YCd4SbS4 (P4/mmm) / MACE-MPA-0 (machine-learned potential) / formation energy per atom -0.6 eV/atom
GeSiO4 (Cmmm), (100) surface, 12.1 Å film / DFT (PBEsol) / calculated energy gap 2.9 eV
rhombohedral graphite (C) (R-3m), sheet, 3 layers / DFT-LDA (remark: doubtful) / E_vac − EF 4.5 eV [experimental value: C (graphene, P63/mmc): work function = 4.6 eV (monolayer)]
Th4O4Se3S (I4mm) / DFT (PBEsol) / cell volume per atom 18 Å^3/atom
chi-WCo3 / PET-OMat-S (machine-learned potential) / cell volume per atom 12 Å^3/atom [experimental value: volume = 11.69 Å³/atom (diffraction)]
breithauptite (NiSb) (P63/mmc), (10-10) surface, 3.4 Å film / DFT-LDA / E_vac − EF 4.9 eV
Hf3Zr3Al2N2 (Amm2) / PET-OMAD-S (machine-learned potential) / shear modulus (VRH average) 79.07 GPa / polycrystalline Young's modulus (Hill) 197.7 GPa
Si5GeN8 (Pm) / DFT (PBE) / lattice parameter along the a axis 7.742 Å / length of lattice vector b 2.965 Å / c-axis lattice parameter 7.770 Å
AlB2-type ThAl2, (11-20) surface plane, 8.8 Å film / r2SCAN meta-GGA / E_vac − EF 4.1 eV
InAlN2 (P3m1), point defect C_N (site 5 of 6), 16.7% C / DFT (PBEsol) / lattice parameter along the a axis 3.301 Å / c-axis lattice parameter 16.65 Å / average of the 4 shortest interatomic distances from the doping site 2.125 Å / change in average atomic volume 1.312 %
gallium nitride (R-3m), (11-20) surface plane, 7.9 Å film / PET-OMat-S (machine-learned potential) / E_surf 1.4 J m-2
Hf3CN2 (P6322) / PET-OMAD-S (machine-learned potential) / formation energy per atom -1.6 eV/atom
Al5GaSb6 (Cm), (010) surface, 6.6 Å film / vdW-DF2 / ionization potential (IP) 4.8 eV
lithium zinc phosphide, slab model of the (110) surface, about 14 Å thick / DFT (PBE) / lattice parameter along the a axis 4.064 Å / length of lattice vector b 5.747 Å / mean distance to the closest neighbouring atom 2.452 Å / thickness between the outermost atoms 12.58 Å
A-type Lu2O3 (P-3m1), (0001) surface, 11.4 Å film / rSCAN / calculated energy gap 4.3 eV [experimental value: bulk Lu2O3 (Ia-3): band gap = 5.5 eV]
SnGeSi (C2/m), (1 1 0) surface plane, 7.9 Å film, hydrogen-capped / PW91 / ionization potential (IP) 5.0 eV
LiMg2Ag3 (P-3m1) / DFT (PBEsol) (remark: doubtful: it includes the strain energy of another functional's geometry) / energy relative to the composition-weighted average of MgAg and LiAg in their Pm-3m forms -2.009 meV atom⁻¹
rocksalt lead selenide, (0 0 1) surface plane, 12.3 Å film / r2SCAN meta-GGA (remark: doubtful: it includes the strain energy of another functional's geometry) / E_surf 0.2 J m-2
TiTa3C3 (R3m) / PET-MAD-S 1.6 (machine-learned potential) / bulk elastic modulus 238 GPa
Tl2GeCl3I3 (R3m) / PET-OMat-S (machine-learned potential) / cell volume per atom 37 Å^3/atom
InGaSb2 (P3m1), point defect Sb_In⁰, 36-atom cell, from the pure elements / DFT (PBEsol) (remark: doubtful) / formation enthalpy 1.2 eV
Mn2AgAl (P4/mmm) / DFT (PBE) (remark: not the ground state; doubtful) / C44 70.77 GPa
Au2PbP2 (Cmcm), (1 1 0) surface plane, 9.5 Å film / PET-OMat-S (machine-learned potential) / E_surf 0.3 J m-2
HZO (P21/m), (0 1 0) surface plane, 5.4 Å film / DFT (PBE) / electron affinity 2.5 eV